Calculated properties

| Formula | Symmetry | System | Theory | Remark | Result | experiment |
|---|---|---|---|---|---|---|
| (100) AgCd2GaSe4 surface | I-42m, No. 121 | 12.0 Å film | HISS | - | ionization energy 6.83 eV | - |
| Sc4PtAu2Zn | R-3m, No. 166 | copper-for-platinum substitution, 1 in 4 | LDA | doubtful: it includes the strain energy of another functional's geometry | substitution energy 2.05 eV | - |
| (10-11) Au2Sn3 surface | R-3c, No. 167 | 5.9 Å film | r2SCAN | - | mean distance to the nearest neighbour 2.769 Å; distance between the film's outermost nuclei 3.739 Å; shortest distance between two atoms 2.736 Å | - |
| stannite-type Cu2HgSnTe4 | - | tungsten-for-tin substitution, 1 in 4 | OFR2 | doubtful: the moment doesn't fit the electron count, so bands are partly filled on this k-mesh | net spin moment of the cell 1.673 μB; largest spin moment on one atom 1.192 μB | - |
| PbPo | Fm-3m, No. 225 | neutral lead vacancy, 32-atom cell, Po-rich | r2SCAN | - | formation energy 1.31 eV | - |
| Ir4Sb3AsS4 | R3, No. 146 | - | TASK | - | electron effective mass 0.46 electron masses | - |
| Ca2Cu3Ga | P63/mmc, No. 194 | neutral gallium vacancy, 36-atom cell | HISS | - | density of states within about 0.4 eV of the Fermi level 0.348 states/eV per atom | - |
| SrPt4P6 | C2/c | - | r2SCAN | - | lattice constant a 8.297 Å; lattice constant b 8.018 Å; lattice constant c 11.50 Å | a = 8.252 Å (X-ray diffraction, on the paper's own axes) |
| HfTiSi | P4/nmm | (001) surface, 14.5 Å film | AM05 | - | density of states within about 0.2 eV of the Fermi level 0.716 states/eV per atom | - |
| (100) In2TeMoO8 surface | Cmmm, No. 65 | 10.1 Å film | GAM | doubtful: it includes the strain energy of another functional's geometry | surface energy 1.24 J/m² | - |
| (100) ZrCu2Si2 surface | I4/mmm, No. 139 | 5.6 Å film | r2SCAN | - | mean distance to the nearest neighbour 2.407 Å; distance between the film's outermost nuclei 4.023 Å; shortest distance between two atoms 2.298 Å | - |
| RuSnSe | P21/c, No. 14 | - | PET-OMAD-S (machine-learned potential) | without LO-TO splitting | highest zone-center phonon 286 cm⁻¹ | - |
| (100) InSeO3F surface | P-1, No. 2 | 8.2 Å film | LDA | doubtful: it includes the strain energy of another functional's geometry | surface energy 0.47 J/m² | - |
| (110) WNi2 surface | Immm, No. 71 | 6.4 Å film | PBEsol | - | work function 5.07 eV | - |
| Ta3W2Mo3 | Immm | (010) surface, 6.7 Å film | PBEsol | - | surface energy 3.29 J/m² | - |
| (11-20) CsZnAs surface | P-6m2, No. 187 | 8.4 Å film | PBEsol+D3 | - | electron affinity 1.71 eV | - |
| Sc2Au4ZnGa | R-3m, No. 166 | - | BEEF-vdW | - | density of states within about 0.2 eV of the Fermi level 0.490 states/eV per atom | - |
| (110) Ti4IrAu surface | P4/mmm, No. 123 | 8.6 Å film | HSEsol | - | density of states within about 0.2 eV of the Fermi level 0.605 states/eV per atom | - |
| V4AuC2S | P-6m2, No. 187 | - | SevenNet-0 (machine-learned potential) | - | shear modulus (Hill average) 59.64 GPa; Young's modulus (Hill average) 162.2 GPa; elastic constant C11 241.5 GPa; elastic constant C12 141.9 GPa; elastic constant C13 168.8 GPa; elastic constant C33 341.5 GPa | - |
| Co2AuSi4 | R-3m, No. 166 | cadmium-for-gold substitution, 1 in 4 | vdW-DF-C09 | doubtful: it includes the strain energy of another functional's geometry | substitution energy 0.27 eV | - |
| Mg2MnI6 | - | neutral magnesium vacancy in a sheet, 36-atom cell, from the pure elements | PBEsol | - | formation energy 3.70 eV | - |
| NbAu2 | Cmcm | (001) surface, 4.8 Å film | HSE06 | - | calculated band gap 0.00 eV | - |
| (110) RuPt surface | P4/nmm, No. 129 | 3.8 Å film | HSEsol | - | calculated band gap 0.00 eV | - |
| Pt2Pd4GeSi2 | P1 | Ni substituting for Pt (3-fold site), 1 in 6 | SevenNet-l3i5 (machine-learned potential) | - | substitution energy 0.43 eV | - |